Simulation summary

C15 HfZn2 by HSE06+D3 → E_f -0.28 eV atom⁻¹
BaCrO4 in Pnma by DFT-LDA → E_f -2.70 eV atom⁻¹ [lab value: formation enthalpy = -2.4667 eV/atom (298 K)]
Sc2Co in I4/mcm by AM05 → E_f -0.23 eV atom⁻¹ [lab value: formation enthalpy = -80.2 kJ/mol (give or take 0.02, by direct synthesis calorimetry)]
Zn2MoO4(SeO3) in P21 by MS2 → E_f -1.48 eV atom⁻¹
SbTeI in C2/m by r2SCAN meta-GGA → E_f -0.27 eV atom⁻¹ [lab value: formation enthalpy = -55.9 kJ/mol (at 298 K, by electromotive force measurements)]
Cs3Nb2AsSe11 in Cc by HSE06 hybrid DFT → E_f -0.86 eV atom⁻¹
B2S3-I by rVV10 → E_f -0.45 eV atom⁻¹ [lab value: formation enthalpy = -60.3 kcal/mol (298.15 K, crystalline)]
W5B21 in P63/m by vdW-DF2 → E_f -0.14 eV atom⁻¹
hexagonal Na3Sb in P63/mmc by r2SCAN+D4 → E_f -0.56 eV atom⁻¹ [lab value: formation enthalpy = -219.5 kJ/mol (298 K)]
CsErZnSe3 in Cmcm by DFT (PBE) → E_f -1.43 eV atom⁻¹
PbO in P4/nmm by HSEsol → E_f -1.08 eV atom⁻¹ [lab value: formation enthalpy = -217.3 kJ/mol (litharge, 298 K)]
Pd2ZrSn in Fm-3m by r2SCAN meta-GGA → E_f -0.74 eV atom⁻¹